Calculated properties

Ru₃Si (Fm3̄m, No. 225) by DFT-PBEsol -> density of states within about 0.2 eV of the Fermi level 1.359 states/eV per atom, mean Fermi velocity 2.318 10⁵ m/s, spin polarisation near the Fermi level 8.22 %, largest spin moment on one atom 0.943 μB
zinc-blende indium antimonide (F4̄3m, No. 216) by DFT-PBEsol -> shear modulus (Hill average) 20.07 GPa, Young's modulus (Hill average) 51.78 GPa, elastic constant C11 59.12 GPa, elastic constant C12 32.04 GPa, elastic constant C44 26.13 GPa, Poisson's ratio (Hill average) 0.290 [expt.: shear modulus 22.1 GPa (isotropic average of measured elastic constants), Young's modulus 61.9 GPa (zincblende, isotropic polycrystal average), C11 66.69 GPa (zincblende), C12 36.45 GPa (300 K, ultrasound), C44 30.2 GPa (ZnS type, single crystal, adiabatic), Poisson's ratio 0.298 (isotropic average of measured elastic constants)]
Ge₂NiPdPt₂Si₂ (Pm, No. 6), shear strain of +2.25% between the [100] and [001] directions by SevenNet-0 (machine-learned potential) -> energy relative to the unstrained cell 1.087 meV/atom, shear stress 0.987 GPa
CoO₂Pt delafossite by DFT-PBE (remark: doubtful) -> density of states within about 0.2 eV of the Fermi level 0.160 states/eV per atom